First-principles data

[LDA (VWN)] HfTe [P4/nmm]: average DOS within approximately ±0.2 eV of the Fermi level = 0.639 states/eV per atom, mean Fermi velocity ⟨vF⟩ = 3.136 10⁵ m/s
[DFT-PBEsol] CuRh4Sc5 [P4/mmm]: ρ = 7.112 g/cm^3, mean nearest-neighbour (NN) spacing = 2.766 Å, unit-cell edge length a = 3.176 Å, unit-cell parameter c = 16.21 Å, average of the 8 shortest interatomic distances from the Rh site = 2.765 Å
[DFT-r2SCAN] Ba2LaIrO6 [C2/m], +0.5% biaxial strain in the (001) plane: total magnetic moment per atom = 0.2 μB/atom
[DFT-PBEsol] Ni2LaN4 [I4_1/a]: cell volume per atom = 11 Å^3/atom
[DFT-PBEsol] Ag4PdCa5 [P4/mmm], -0.5% strain applied along the [100] axis: cell volume per atom = 23 Å^3/atom
[AM05] hafnium silicate (HfSiO4) [Cmmm], ε_biax = -1.2% in the (010) plane: calculated minimum direct band gap = 1.876 eV
[DFT-HSE06] boron antimonide (BSb) [P4_2/mnm], strained +2.4% in shear between [110] and [001]: mean nearest-neighbour (NN) spacing = 2.239 Å, shortest Sb–X distance (X in the first shell) = 2.234 Å, first-shell Sb bond distance (max.) = 2.293 Å
[DFT-PBEsol] In5K7Sb4O16 [P2]: calculated Eg = 0.6 eV
[DFT-r2SCAN] Sn2AgSb [R-3m], ε_biax = -1.5% in the (0001) plane: strain perpendicular to the (0001) plane = 2.314 %
[PET-MAD-S 1.6 (machine-learned potential)] Rb2LiCdF6 [Fm-3m]: cell volume per atom = 15 Å^3/atom
[DFT-PBEsol] Ta3Si5C8 [P3m1]: cell volume per atom = 12 Å^3/atom
[rVV10] C8H4As2 [P2_1/c], at 3 GPa: unit-cell edge length a = 4.143 Å, lattice parameter b = 9.106 Å, unit-cell parameter c = 9.898 Å, ρ = 2.422 g/cm^3, mean nearest-neighbour (NN) spacing = 1.260 Å, shortest As–X distance (X in the first shell) = 1.734 Å
[PBEsol+DMFT] Mn2SiSe4 [I-42m]: maximum long-time d-shell magnetic moment in the paramagnetic phase = 4.736 Bohr magnetons, max. instantaneous d moment = 4.764 Bohr magnetons
[SevenNet-0 (machine-learned potential)] ScCaSeS [R3m]: enthalpy of formation = -1.9 eV per atom
[PET-OMat-S (machine-learned potential)] Co6WNb [P-3m1]: bulk modulus B0 = 236 GPa
[vdW-DF2] TiAlO3 [Pnma]: calculated Eg = 0.0 eV
[rev-vdW-DF2] AsS2 [P6_3/mmc]: ρ = 4.006 g/cm^3, mean nearest-neighbour (NN) spacing = 2.577 Å, unit-cell edge length a = 3.499 Å, unit-cell parameter c = 10.87 Å, shortest As–X distance (X any atom) = 2.577 Å
[sX-LDA] Cu2B2S3Se [Pc], +3% uniaxial strain along [100]: E_onset (α = 10 μm⁻¹) = 3.614 eV, reflectance (589 nm) = 23.73 %, n at 589 nm = 2.899, absorption index k at 589 nm = 0.000, n at 193 nm = 2.075, absorption index k at 193 nm = 1.377
[DFT-PBEsol] uranium(VI) oxide (UO3) [P6/mmm] (remark: doubtful): electron band mass = 1.76 m0
[DFT-PBEsol] SnHgAg2SSe3 [Cm]: cell volume per atom = 26 Å^3/atom
[optB88-vdW] LiCd9 [Pmmm]: average DOS within approximately ±0.2 eV of the Fermi level = 0.324 states/eV per atom
[r2SCAN-L] Pd6ZrLa [P4/mmm], +1.5% strain applied along the [100] axis: cell volume per atom = 18 Å^3/atom
[PET-MAD-S 1.6 (machine-learned potential)] Mo3S4 [R-3], at 6 GPa: cell volume per atom = 18 Å^3/atom; vs measured: Mo3S4 (R-3) at ambient pressure: volume 18.99 Å³/atom (diffraction)
[MACE-MPA-0 (machine-learned potential)] MnCu2Zn [P4/mmm] (remark: doubtful: it relaxed to a cell whose proportions differ from the given one's by over 8%): enthalpy of formation = 0.0 eV per atom